Q: What does r2SCAN give for OsMn$_{3}$V$_{4}$ in Pmmm, no. 47?
A: The compression modulus is 119 GPa.

Q: What does HSE06 give for HfB$_{2}$O$_{5}$ in P2$_{1}$/c, no. 14?
A: The calculated minimum vertical gap between the valence and conduction bands is 6.42 eV.

Task: estimate the r2SCAN result for the (110) facet of VInO$_{4}$-I.
Answer: ionization potential 7.1 eV

Q: What does r2SCAN give for V$_{3}$B$_{4}$ in Immm, no. 71?
A: The magnetic moment is 0.0 Bohr magnetons per atom.

Q: What does PBEsol+DMFT at 600 K with J = 0 eV and a fixed double counting, paramagnetic give for NiRh2S4 in C2/m (j: 0.0, double counting: fixed, bands: pbesol, kelvin: 600)?
A: The charge gap of the paramagnetic DMFT solution is 0.0 eV, the DFT+DMFT mass enhancement factor is 1.54, the DMFT-calculated electronic heat capacity coefficient per f.u. is 16.3 mJ/(mol K²), the largest long-lived local moment along one axis in paramagnetic DMFT is 0.33 Bohr magnetons and the largest instantaneous local magnetic moment along one axis from DMFT is 1.14 Bohr magnetons.

Q: What does r2SCAN give for FeSr$_{2}$N$_{2}$ in P$\bar{1}$, no. 2?
A: The volume per atom is 18 Å^3/atom.

Q: What does AFQMC on cohesion (with the RPA's size correction) give for BaKP in F$\bar{4}$3m, no. 216?
A: The cohesive energy from auxiliary-field quantum Monte Carlo is 2.91 eV/atom and the ratio of the correlation contribution to the total cohesive energy is 45 %.

Q: What does HSE06 give for LaNaO$_{2}$ in I4$_{1}$/amd, no. 141?
A: The Young's modulus calculated with HSE06 is 101 GPa, the shear modulus is 38 GPa, the bulk modulus of elasticity is 90 GPa and the Debye temp. is 367 K.

Task: estimate the HSE06 result for tetragonal ZrOS in P4/nmm.
Answer: calculated minimum vertical gap between the valence and conduction bands 1.66 eV

Q: What does AFQMC on cohesion (with the RPA's size correction) give for chalcopyrite MgSiAs$_{2}$ in I$\bar{4}$2d, no. 122?
A: The cohesive energy from auxiliary-field quantum Monte Carlo is 3.462 eV/atom and the ratio of the correlation contribution to the total cohesive energy is 46 %.

Q: What does HSE06 give for Ti$_{2}$CoO$_{5}$ in Cmcm, no. 63?
A: The E$_{f}$ is -2.8 eV/atom.

Q: What does r2SCAN give for Ba$_{4}$N$_{2}$HBr in R$\bar{3}$m, no. 166?
A: The shear modulus is 20 GPa and the Young's modulus E is 50 GPa.

Q: What does r2SCAN give for NaSi2N3 in Cmc21?
A: The shear modulus is 125 GPa and the Young's modulus E is 311 GPa.

Task: estimate the r2SCAN result for Sc$_{4}$SiS$_{3}$ in I4/mmm, no. 139.
Answer: magnetic moment 0.0 Bohr magnetons per atom

Task: estimate the r2SCAN+U result for CrBaF$_{7}$ in P2$_{1}$/c, no. 14 (remark: the magnetic order is undecided).
Answer: maximum local magnetic moment 1.29 Bohr magnetons, magnetization 0.18 T, magnitude of the spin polarisation of the Fermi-level density of states 100 % and energy advantage of parallel spin alignment over the best alternative arrangement 1 meV per magnetic atom

Task: estimate the r2SCAN+rVV10 result for the (101) surface of TiVP in Pnma.
Answer: surface energy per unit area 2.7 J/m2

Task: estimate the diffusion Monte Carlo on cohesion (with LDA's fixed nodes, against r2SCAN) result for Al5O6(BO3) in Cmc21.
Answer: change in cohesive energy on going from DFT to diffusion QMC -0.01 eV/atom

Q: What does r2SCAN give for RuMnAs$_{4}$ in P2/m, no. 10?
A: The volume per atom is 17 Å^3/atom.

Task: estimate the r2SCAN result for the (021) facet of GaCoMg in Cmcm, no. 63.
Answer: workfunction 3.8 eV

Task: estimate the HSE06 result for Al$_{5}$La$_{3}$O$_{12}$ garnet.
Answer: E$_{f}$ -3.3 eV/atom

Q: What does r2SCAN give for GaAg$_{3}$ in P$\bar{6}$m2, no. 187?
A: The volume per atom is 17 Å^3/atom.

Task: estimate the HSE06 result for β-Zr$_{2}$N$_{2}$S.
Answer: calculated E$_{g}$ 1.4 eV
Experimentally, Zr2N2S (P63/mmc) has an optical gap of 2.9 eV (film, nanostructure, 99 nm, ellipsometry).

Q: What does HSEsol give for TmTlTe$_{2}$ in R$\bar{3}$m, no. 166 (remark: 4f moments left out)?
A: The magnetic moment is 0.0 Bohr magnetons per atom.

Q: What does r2SCAN give for the (210) surface of Ag3(SeO4)F in P-43m (remark: may be polar)?
A: The surface energy per unit area is 0.5 J/m2.

Task: estimate the r2SCAN result for GdFeSi in P4/nmm.
Answer: magnetic moment 1.8 Bohr magnetons per atom
Measurements on it find a saturation moment per atom of 2.37 μB (PbFCl type).

Task: estimate the r2SCAN result for AlB2-type MnB$_{2}$.
Answer: shear modulus 165 GPa and Young's modulus E 387 GPa

Task: estimate the r2SCAN result for Zr2Co2Zn in P4/mbm.
Answer: maximum local magnetic moment 1.19 Bohr magnetons, magnetization 0.00 T, magnitude of the spin polarisation of the Fermi-level density of states 0.00 % and energy advantage of parallel spin alignment over the best alternative arrangement -10 meV per magnetic atom

Task: estimate the r2SCAN result for ThBC in P4$_{1}$22, no. 91.
Answer: volume per atom 15 Å^3/atom

Q: What does the RPA on the volume (on r2SCAN's orbitals) give for Bi$_{6}$SbO$_{12}$ in R$\bar{3}$, no. 148?
A: The V$_{0}$ (RPA) is 15.08 Å^3/atom.

Q: What does r2SCAN give for PtFe$_{2}$ in I4/mmm, no. 139?
A: The crystallographic density D$_{x}$ is 12.83 g/cm^3, the E$_{hull}$ (compound itself excluded from the hull) is 51 meV atom⁻¹, the cohesive energy per atom is 5.20 eV/atom and the electronic density of states at the Fermi level N(E$_{F}$) is 0.86 per eV per atom.

Task: estimate the r2SCAN result for Sr4Ru3O10 in Cmce (remark: the magnetic order is undecided).
Answer: maximum local magnetic moment 1.19 Bohr magnetons, magnetization 0.32 T, magnitude of the spin polarisation of the Fermi-level density of states 100 % and energy advantage of parallel spin alignment over the best alternative arrangement 1 meV per magnetic atom

Q: What does r2SCAN give for Rh$_{6}$ZrGe$_{3}$P in P$\bar{6}$m2, no. 187?
A: The magnetic moment is 0.0 Bohr magnetons per atom.